{"compound": "W₃N", "space_group": "P6₃22, no. 182", "system": "at 12 GPa", "method": "DFT (r2SCAN)", "unit-cell edge length a [Å]": 5.033, "lattice constant c [Å]": 4.692, "density [g cm⁻³]": 18.25, "mean NN distance [Å]": 2.076, "distance from nitrogen to the closest atom in its first coordination shell [Å]": 2.076, "maximum first-shell bond length around nitrogen [Å]": 2.076}
{"compound": "Au₄Cu", "space_group": "I4/mmm, no. 139", "method": "DFT (r2SCAN)", "unit-cell edge length a [Å]": 2.926, "lattice constant c [Å]": 19.12, "density [g cm⁻³]": 17.27, "mean NN distance [Å]": 2.766}
{"compound": "C₄HN₅", "space_group": "P2₁/c, no. 14", "system": "biaxial ε∥ = +0.8%, (010) plane", "method": "r²SCAN+D3(BJ)", "unit-cell edge length a [Å]": 6.029, "b-axis lattice constant [Å]": 10.82, "lattice constant c [Å]": 7.574, "density [g cm⁻³]": 1.605, "mean NN distance [Å]": 1.196, "distance from nitrogen to the closest atom in its first coordination shell [Å]": 1.022, "experimental value": "C4HN5 (P21/c): a = 6.016, b = 11.217, c = 7.562 Å (single crystal, 200 K, single-crystal X-ray diffraction, on the paper's own axes)"}
{"compound": "β-Mn-type Mo₃Al₂C", "system": "ε_[111] = +0.8%, uniaxial", "method": "DFT (r2SCAN)", "unit-cell edge length a [Å]": 6.865, "density [g cm⁻³]": 7.263, "mean NN distance [Å]": 2.285, "distance from aluminum to the closest atom in its first coordination shell [Å]": 2.551, "mean lateral strain ε_lat [%]": -0.216, "experimental value": "unstrained Mo3Al2C (β-Mn type, cubic, P4332): a = 6.865 Å (nominal composition)"}
{"compound": "CsRb₂I₃Br₆", "space_group": "C2/m, no. 12", "method": "hybrid DFT (HSE06)", "unit-cell edge length a [Å]": 17.80, "b-axis lattice constant [Å]": 6.608, "lattice constant c [Å]": 8.728, "density [g cm⁻³]": 3.948, "mean NN distance [Å]": 2.967, "conventional unit-cell parameter β [deg]": 107.5}
{"compound": "cyclodecasulfur (S)", "space_group": "C2/c", "method": "rev-vdW-DF2", "unit-cell edge length a [Å]": 12.66, "b-axis lattice constant [Å]": 10.15, "lattice constant c [Å]": 8.171, "density [g cm⁻³]": 2.131, "mean NN distance [Å]": 2.059, "conventional unit-cell parameter β [deg]": 107.9, "experimental value": "S (octahedral (orthorhombic), Fddd): density 2.07 g/cm³ (273 K)"}
{"compound": "Zr₈C₄O", "space_group": "P4̄m2, no. 115", "system": "biaxial ε∥ = +1.5%, (001) plane", "method": "DFT (r2SCAN)", "unit-cell edge length a [Å]": 4.706, "lattice constant c [Å]": 9.491, "density [g cm⁻³]": 6.272, "mean NN distance [Å]": 2.268, "distance from carbon to the closest atom in its first coordination shell [Å]": 2.192, "maximum first-shell bond length around carbon [Å]": 2.357}
{"compound": "La2CuO4", "space_group": "Cmce", "system": "+2% biaxial strain in the (001) plane", "method": "DFT (r2SCAN)", "unit-cell edge length a [Å]": 5.417, "b-axis lattice constant [Å]": 13.38, "lattice constant c [Å]": 5.340, "density [g cm⁻³]": 6.953, "mean NN distance [Å]": 2.162, "distance from oxygen to the closest atom in its first coordination shell [Å]": 1.906, "experimental value": "La2CuO4 (Cmce): a = 5.356 Å (X-ray powder diffraction, on the paper's own axes); unstrained La2CuO4 (Cmce): density 7.03 g/cm³ (single crystal, annealed in N2)"}
{"compound": "Sr₂Zn₄Ga₃Sn", "space_group": "P4̄m2, no. 115", "system": "at 2 GPa", "method": "DFT (r2SCAN)", "unit-cell edge length a [Å]": 4.341, "lattice constant c [Å]": 10.87, "density [g cm⁻³]": 6.201, "mean NN distance [Å]": 2.703, "distance from zinc to the closest atom in its first coordination shell [Å]": 2.476, "maximum first-shell bond length around zinc [Å]": 2.696}
{"compound": "ordered ZnGeP₀.₅As₁.₅", "space_group": "P1, no. 1", "system": "ε_[100] = -1%, uniaxial", "method": "DFT (r2SCAN)", "unit-cell edge length a [Å]": 6.771, "b-axis lattice constant [Å]": 6.854, "lattice constant c [Å]": 7.963, "density [g cm⁻³]": 5.055, "mean NN distance [Å]": 2.374, "distance from arsenic to the closest atom in its first coordination shell [Å]": 2.371}
{"compound": "In3BN2P2", "space_group": "P3m1", "system": "-2.4% biaxial strain in the (0001) plane", "method": "DFT (r2SCAN)", "unit-cell edge length a [Å]": 3.505, "lattice constant c [Å]": 12.37, "density [g cm⁻³]": 5.615, "mean NN distance [Å]": 2.032, "distance from indium to the closest atom in its first coordination shell [Å]": 2.120, "maximum first-shell bond length around indium [Å]": 2.176}
{"compound": "SrLaVO₄", "space_group": "Cmmm, no. 65", "method": "DFT (r2SCAN)", "unit-cell edge length a [Å]": 5.463, "b-axis lattice constant [Å]": 12.57, "lattice constant c [Å]": 5.506, "density [g cm⁻³]": 5.998, "mean NN distance [Å]": 2.113, "d_min(V–any atom) [Å]": 1.926}